DFT results

We ran r2SCAN+SOC on Ga$_{4}$PN$_{3}$ in Pm$\bar{3}$m and found that its formation energy is 0.3 eV atom⁻¹. When SC16 gallium arsenide in Pa$\bar{3}$ is calculated with DFT-r2SCAN, the formation energy is -0.3 eV atom⁻¹. Experiment gives GaAs (F-43m) a formation enthalpy of -71 kJ/mol (298 K). We ran DFT-r2SCAN on Pd2HgCu3 in P4/mmm and found that its formation energy is -0.1 eV atom⁻¹. We ran DFT-r2SCAN on La2PdIrIn4 in Amm2 and found that its volumetric mass density is 9.114 g/cm^3, its mean nearest-neighbour distance is 2.844 Å, its a-axis length is 7.833 Å, its b-axis length is 4.558 Å, its c lattice constant is 10.57 Å and its average distance from Ir to its 9 nearest neighbors is 2.938 Å. When CaLaFe2C2 in Imma is calculated with DFT-r2SCAN, the formation energy is 0.0 eV atom⁻¹. We ran DFT-r2SCAN on AlCo$_{2}$Mn in Fm$\bar{3}$m (-0.8% isotropic strain within the (001) plane) and found that its density of states within about 0.2 eV of the Fermi energy is 0.556 states/eV per atom, its average Fermi velocity is 1.874 10⁵ m/s, its spin polarization near E$_{F}$ is 34.24 %, its maximum site-projected spin moment is 2.902 μB, its strain energy is 1.194 meV atom⁻¹ and its half-trace of the in-plane stress tensor (compression negative) is -2.213 GPa. When YAcNa$_{2}$S$_{4}$ in P2/m (under 3 GPa) is calculated with DFT-r2SCAN (remark: without LO-TO splitting), the highest optical phonon frequency at Γ is 290 1/cm. We ran DFT (LDA) on AlGaZn$_{3}$O$_{6}$ in R3m and found that its directional harmonic mean hole mass ⟨1/m$_{h}$*⟩⁻¹ is 1.084 m_0. We ran SOGGA on ordered In$_{0.75}$Al$_{0.25}$P$_{0.5}$Sb$_{0.5}$ in Pmm2 and found that its G$_{Hill}$ is 26.33 GPa, its E$_{VRH}$ is 68.64 GPa, its ν$_{H}$ is 0.304, its Vickers hardness (empirical model) is 3.975 GPa and its isotropic aggregate V$_{P}$ is 4.315 km/s. We ran DFT-PBEsol on Na7TaO6 in R3 and found that its static dielectric constant is 12. We ran r2SCAN+D3(BJ)-ATM on SnCaK$_{2}$S$_{4}$ in P2/m and found that its average electron effective mass is 0.28 m_0. When Pb2AlTaO6 in Pmm2 is calculated with TASK (remark: doubtful), the average electron effective mass is 0.47 m_0. We ran DFT-HSE06 on Ti$_{2}$N$_{2}$O in C2/m and found that its theoretical bandgap is 1.6 eV. When CrHfSi$_{2}$C$_{4}$ in P3m1 is calculated with r2SCAN+rVV10, the maximum site-projected spin moment is 1.923 μB. We ran r2SCAN+rVV10 on BiIrLiAsO$_{6}$ in R3 and found that its average electron effective mass is 1.08 m_0. We ran r2SCAN+rVV10 on Ge3Sc2SeTe5 in R3m (remark: without LO-TO splitting) and found that its highest optical phonon frequency at Γ is 260 1/cm. We ran SevenNet-l3i5 (machine-learned potential) on SnCuZr$_{2}$ in P4/mmm and found that its V/N is 20 A^3/atom. When Ac$_{4}$Se$_{3}$SCl$_{4}$ in P$\bar{4}$3m is calculated with DFT-r2SCAN, the Γ-point frequency of the computational cell's topmost phonon branch is 223.6 1/cm and the energy of mixing ΔE$_{mix}$ (reference states: AcSCl and AcSeCl, both in space group F$\bar{4}$3m) is 2.115 meV atom⁻¹. When CuHgInTe2S in P1 is calculated with DFT-PBEsol, the B$_{0}$ is 53 GPa. When GaNaAs in C2/m is calculated with DFT-PBEsol (remark: doubtful: the gap is so narrow that the bands may be crossed or inverted), the theoretical bandgap is 0.1 eV. When InMg$_{2}$Sr in F$\bar{4}$3m is calculated with DFT (LDA), the formation energy is -0.2 eV atom⁻¹. When ordered Cd$_{0.2}$Hg$_{0.8}$S$_{0.2}$Se$_{0.2}$Te$_{0.6}$ in Cm is calculated with DFT-r2SCAN, the average distance from Cd to its 4 nearest neighbors is 2.687 Å and the average distance from Hg to its 4 nearest neighbors is 2.774 Å. We ran DFT-PBEsol on Al$_{6}$GaP$_{4}$As$_{3}$ in R3m and found that its V/N is 21 A^3/atom. When NbLaMg$_{2}$O$_{6}$ in R3 is calculated with SevenNet-0 (machine-learned potential), the V/N is 13 A^3/atom. When AgAu$_{2}$ in I4/mmm (cell parameters taken from Au$_{2}$In) is calculated with LDA (VWN)+SOC, the theoretical bandgap is 0.0 eV. When Bi$_{2}$Ba$_{2}$O$_{2}$Te$_{2}$S in C2/m is calculated with SevenNet-0 (machine-learned potential), the V/N is 29 A^3/atom. We ran DFT-r2SCAN on Ti2Rh2Co3Ni in Fmmm and found that its formation energy is -0.3 eV atom⁻¹. When CaMgZn in I4mm is calculated with PET-OMat-S (machine-learned potential), the C$_{44}$ is 25.32 GPa, the ν$_{H}$ is 0.234, the isotropic aggregate V$_{P}$ is 4.441 km/s, the transverse sound velocity v$_{t}$ of the polycrystalline aggregate is 2.616 km/s and the Debye temperature (elastic) is 297.0 K. We ran DFT-PBEsol on Sn2GeSi5 in P3m1 and found that its minimum optical phonon frequency ω$_{min}$ at the Γ point (imaginary modes negative) is 44.71 1/cm. We ran rVV10 on Ca3Sc4O9 in R3 (remark: doubtful: it includes the strain energy of another functional's geometry) and found that its formation energy is -3.5 eV atom⁻¹. We ran PET-MAD-S 1.6 (machine-learned potential) on ordered Sc$_{0.2}$In$_{0.8}$N in I4/m and found that its G$_{Hill}$ is 106.7 GPa, its E$_{VRH}$ is 266.9 GPa, its C$_{11}$ is 301.4 GPa, its C$_{12}$ is 110.9 GPa, its C$_{13}$ is 124.2 GPa and its C$_{33}$ is 284.3 GPa. When HfSrF$_{6}$ in R$\bar{3}$m is calculated with DFT-r2SCAN, the V/N is 14 A^3/atom. Experimentally, HfSrF6 (P21/c) has a volume of 15.94 Å³/atom (293 K, diffraction).